- Ca<sub>2</sub>MnMoSb<sub>4</sub> in P-4m2, #115, at 6 GPa: DFT-PBE (remark: doubtful) net magnetization 0.30 μ_B/atom
- CdMnGeO4 in Imma, -1.2% biaxial strain in the (001) plane: DFT-PBEsol lattice constant a 5.948 Å, unit-cell edge length b 6.077 Å, lattice constant c 9.135 Å, D<sub>calc</sub> 6.115 g cm⁻³, mean nearest-neighbour distance 1.974 Å, shortest O–neighbor distance in the first coordination shell 1.873 Å
- WMoN2 in P3m1: DFT (r2SCAN) DOS within ~0.2 eV of E<sub>F</sub> 0.644 states/eV per atom, average Fermi velocity 3.654 10⁵ m/s
- Hf<sub>3</sub>VS<sub>8</sub> in P-3m1, #164, +2% biaxial strain in the (0001) plane, other dimensions held: rVV10 net magnetization 0.08 μ_B/atom
- MnTe (manganese telluride) in I-4m2, #119: DFT (r2SCAN) maximum local spin moment 4.343 Bohr magnetons [expt.: MnTe (P63/mmc): ordered moment 4.35 μB (single crystal, for Mn, single-crystal neutron diffraction at 90 K)]
- HfSi<sub>5</sub>N<sub>8</sub> in I-4, #82, -0.8% uniaxial strain along [001]: DFT-PBEsol mean transverse strain ε<sub>trans</sub> 0.272 %
- RuNiSi<sub>2</sub> in P2<sub>1</sub>, #4: PET-OMat-S (machine-learned potential) formation enthalpy -0.59 eV/atom
- PtPd2NiSi4 in Pm, -2.4% biaxial strain in the (001) plane: PET-OMat-S (machine-learned potential) ΔE vs. the undeformed cell 11.04 meV per atom, ⟨σ<sub>∥</sub>⟩ (tension positive) -5.252 GPa
- ZrMoN<sub>2</sub> in R-3m, #166: PET-OMAD-S (machine-learned potential) (remark: without LO-TO splitting) highest-frequency Γ mode without LO–TO splitting 559 1/cm
- InFe<sub>3</sub>O<sub>6</sub> in C2/m, #12: DFT (r2SCAN) maximum local spin moment 4.080 Bohr magnetons
- Zr<sub>3</sub>Ta<sub>3</sub>Mo<sub>2</sub>Si<sub>4</sub> in Amm2, #38: MACE-MPA-0 (machine-learned potential) formation enthalpy -0.57 eV/atom
- Cs<sub>2</sub>HfI<sub>6</sub> (cesium hafnium iodide) in Fm-3m, #225, +3% biaxial strain in the (110) plane: DFT (r2SCAN) ΔE vs. the undeformed cell 4.807 meV per atom, ⟨σ<sub>∥</sub>⟩ (tension positive) 0.520 GPa
- TiO in Fm-3m: DFT-PBE DOS within ~0.2 eV of E<sub>F</sub> 0.636 states/eV per atom, average Fermi velocity 5.560 10⁵ m/s, energy per atom referenced to the C2/m structure 218.4 meV per atom
- Al<sub>3</sub>C<sub>2</sub>Si in P6<sub>3</sub>/mmc, #194: DFT-PBEsol frequency of the lowest Γ-point optical mode (negative values denote imaginary frequencies) 43.46 1/cm
- TiCoNi<sub>2</sub>Al<sub>2</sub> in Amm2, #38, -1.6% uniaxial strain along [010]: MACE-MPA-0 (machine-learned potential) mean atomic volume 12.5 A^3/atom
- ZrTi<sub>5</sub>N<sub>6</sub> in C2/m, #12, +1.2% uniaxial strain along [100]: DFT-PBE lattice constant a 16.03 Å, unit-cell edge length b 3.042 Å, lattice constant c 5.282 Å, D<sub>calc</sub> 5.677 g cm⁻³, mean nearest-neighbour distance 2.124 Å, shortest N–neighbor distance in the first coordination shell 2.097 Å
- Pb3S2Se in I4/mmm: DFT-PBE hole effective mass (harmonic mean over directions) 0.147 m_0, arithmetic mean of the Voigt and Reuss shear moduli 28.36 GPa, VRH-averaged elastic modulus E 71.65 GPa, elastic constant C<sub>11</sub> 87.34 GPa, elastic constant C<sub>12</sub> 49.09 GPa
- ordered Hg<sub>0.75</sub>Zn<sub>0.25</sub>Se in P3m1, #156: WC mean atomic volume 27.6 A^3/atom
- TiAlN<sub>2</sub> in P-4m2, #115: DFT-PBEsol DOS within ~0.2 eV of E<sub>F</sub> 0.555 states/eV per atom, average Fermi velocity 3.109 10⁵ m/s
- BN in F-43m: MACE-MPA-0+D3(BJ) (machine-learned potential) (remark: without LO-TO splitting) highest-frequency Γ mode without LO–TO splitting 981 1/cm [expt.: highest zone-centre phonon 1055 cm⁻¹ (zinc blende, UV Raman)]
- BiVTe<sub>4</sub> in P2/m, #10, -3.6% biaxial strain in the (001) plane: DFT-PBEsol lattice constant a 5.767 Å, unit-cell edge length b 3.649 Å, lattice constant c 7.815 Å, D<sub>calc</sub> 7.822 g cm⁻³, mean nearest-neighbour distance 2.730 Å, shortest Te–neighbor distance in the first coordination shell 2.650 Å
- SiGeC14 in Imm2, +0.75% biaxial strain in the (100) plane: DFT-PBE mean atomic volume 7.2 A^3/atom
- L10 NiFe in P4/mmm, #123: DFT-PBEsol mean atomic volume 10.8 A^3/atom [expt.: volume 11.49 Å³/atom (diffraction)]
- anatase HfO2 in I41/amd, -1% biaxial strain in the (001) plane: GW (G0W0@PBEsol) calculated VBM–CBM gap 6.59 eV [expt.: unstrained HfO2 (monoclinic, P21/c): band gap 5.7 eV]
- MgCdZn<sub>2</sub>O<sub>4</sub> in Pmm2, #25, -1% biaxial strain in the (100) plane: HSE06@PBE calculated minimum direct energy gap 2.455 eV
- Pb<sub>2</sub>Ti<sub>2</sub>P<sub>3</sub>F<sub>3</sub> in Pmmm, #47, -1.5% biaxial strain in the (001) plane: DFT-PBEsol mean atomic volume 17.0 A^3/atom
- In2AlGaAsSb3 in Amm2: DFT-PBEsol mean atomic volume 30.2 A^3/atom
- Cr2FeRuN in P4/mmm: DFT (r2SCAN) mean atomic volume 10.6 A^3/atom
- MnBi2P2I2 in R-3m, -1% biaxial strain in the (0001) plane: DFT (LDA) (remark: doubtful) DOS within ~0.2 eV of E<sub>F</sub> 0.368 states/eV per atom, spin polarisation near the Fermi level -12.51 %
- Cd2SeTe in C2: DFT (r2SCAN) D<sub>calc</sub> 5.603 g cm⁻³, mean nearest-neighbour distance 2.711 Å, lattice constant a 6.359 Å, unit-cell edge length b 18.98 Å, lattice constant c 6.357 Å, β (conventional cell) 90.02 °
- Hf3TiO8 in Pm-3m: DFT-PBEsol m<sub>e</sub>* 1.47 m_0
- Sr<sub>2</sub>ZrSnO<sub>6</sub> in P4/mmm, #123: DFT-PBEsol calculated VBM–CBM gap 3.25 eV